Computed values

revPBE gives Bi1 Br1 Cd1 O2 (P2<sub>1</sub>/m, no. 11) an E<sub>form</sub> of -1.04 eV per atom.

PBE gives Al1 As2 In6 P5 (R3m, no. 160) an E<sub>form</sub> of -0.27 eV per atom.

PBE gives Cs1 I6 Rb1 Sn1 (F-43m, no. 216) an E<sub>form</sub> of -1.03 eV per atom.

PBE gives Au2AgSn (P-6m2) (remark: doubtful: it includes the strain energy of another functional's geometry) an E<sub>form</sub> of 0.01 eV per atom.

PBE predicts that rock-salt magnesium selenide (Fm-3m, no. 225) (remark: doubtful: it includes the strain energy of another functional's geometry) has an E<sub>form</sub> of -1.24 eV per atom. Experimentally, MgSe (Fm-3m) has a formation enthalpy of -1.41 eV/atom (NaCl type (B1), 298 K).

PBEsol predicts that silver(I) sulfide (Ag<sub>2</sub>S) (P4<sub>3</sub>2<sub>1</sub>2, no. 96) has an E<sub>form</sub> of -0.04 eV per atom. Experiment gives Ag2S (α) a formation enthalpy of -31.8 kJ/mol (298 K).

r²SCAN gives LuScTa2O8 (Cm) an E<sub>form</sub> of -3.47 eV per atom.

LDA gives Sr2HfTiO6 (I4/m) (remark: doubtful: it includes the strain energy of another functional's geometry) an E<sub>form</sub> of -3.62 eV per atom.

PBE gives SnSiC2 (R3m) an E<sub>form</sub> of 0.40 eV per atom.

PBE gives Ge1 O8 Si2 Sn1 (C2, no. 5) an E<sub>form</sub> of -2.12 eV per atom.

revTPSS gives Fe1 Mn1 Sb1 (P-62m, no. 189) (remark: doubtful: it includes the strain energy of another functional's geometry) an E<sub>form</sub> of 0.12 eV per atom.

MACE-MPA-0 (machine-learned potential) gives Ge1 Ni3 Si2 Ti3 (P-6, no. 174) an E<sub>form</sub> of -0.75 eV per atom.

PBE+D3(BJ) predicts that a 2D form of Hf1 Pt3 S3 Se5 (Pm, no. 6) (1-layer) has an E<sub>form</sub> of -0.52 eV per atom.

PET-OMat-S+D3(BJ) (machine-learned potential) gives Mo1 Se2 Te2 W1 (Pmn2<sub>1</sub>, no. 31) an E<sub>form</sub> of -0.34 eV per atom.

r²SCAN gives ordered Ta<sub>1.5</sub>Nb<sub>0.5</sub>O<sub>5</sub> (Pm, no. 6) an E<sub>form</sub> of -2.96 eV per atom.

PET-OMat-S (machine-learned potential) predicts that Ge1 Mo1 Si1 (I4mm, no. 107) has an E<sub>form</sub> of -0.27 eV per atom.

PBE gives zirconium(IV) chloride (ZrCl<sub>4</sub>) (P2/c, no. 13) (remark: doubtful: it includes the strain energy of another functional's geometry) an E<sub>form</sub> of -1.88 eV per atom. Experimentally, ZrCl4 (P2/c) has a formation enthalpy of -980.5 kJ/mol (single crystal, 298 K).

LDA gives Na3In2CoO6 (C2/m) an E<sub>form</sub> of -1.74 eV per atom.

SevenNet-l3i5 (machine-learned potential) gives GdScO3 (Pnma) an E<sub>form</sub> of -3.51 eV per atom.

SevenNet-l3i5 (machine-learned potential) predicts that B4 Fe3 Ni5 (Pm, no. 6) has an E<sub>form</sub> of -0.29 eV per atom.

optB88-vdW gives a 2D form of Cd1 Se1 Si1 Te2 (R3m, no. 160) (1-layer) an E<sub>form</sub> of -0.04 eV per atom.

PET-OMat-S (machine-learned potential) predicts that As1 S3 Tl3 (R3m, no. 160) has an E<sub>form</sub> of -0.32 eV per atom.

r²SCAN gives ordered Hf<sub>0.5</sub>Ti<sub>0.5</sub>O<sub>2</sub> (C2/m, no. 12) (remark: doubtful: it includes the strain energy of another functional's geometry) an E<sub>form</sub> of -3.53 eV per atom. Experiment gives HfTiO4 (orthorhombic alpha-PbO2 type, disordered, Pbcn) a formation enthalpy of -2034 kJ/mol (powder, 298 K, oxide-melt solution calorimetry with tabulated oxide enthalpies).

MACE-MPA-0 (machine-learned potential) predicts that Al2 In1 O6 Sc1 (R3, no. 146) has an E<sub>form</sub> of -2.88 eV per atom.

optB88-vdW predicts that ZrHf2TiO8 (P-1) has an E<sub>form</sub> of -3.72 eV per atom.

PBEsol predicts that Co1 Ni1 Si4 (I4<sub>1</sub>/amd, no. 141) has an E<sub>form</sub> of -0.56 eV per atom.

SevenNet-0+D3(BJ) (machine-learned potential) predicts that Bi1 Ga2 Sb1 Te6 (Pm, no. 6) has an E<sub>form</sub> of -0.22 eV per atom.

SCAN gives Al5 As2 Ga1 In6 P10 (P1, no. 1) (remark: doubtful: it includes the strain energy of another functional's geometry) an E<sub>form</sub> of -0.48 eV per atom.

PET-MAD-S 1.6 (machine-learned potential) gives Ru2 S2 Se1 Sn1 (Pc, no. 7) an E<sub>form</sub> of -0.46 eV per atom.

r2SCAN+rVV10 predicts that Mo2 S5 Se3 W2 (Pm, no. 6) (remark: doubtful: it includes the strain energy of another functional's geometry) has an E<sub>form</sub> of -0.88 eV per atom.

MACE-MPA-0 (machine-learned potential) predicts that CdZnAlGa3O8 (Cm) has an E<sub>form</sub> of -1.94 eV per atom.

LDA predicts that As3 Ga4 In4 P5 (Amm2, no. 38) (remark: doubtful: it includes the strain energy of another functional's geometry) has an E<sub>form</sub> of -0.27 eV per atom.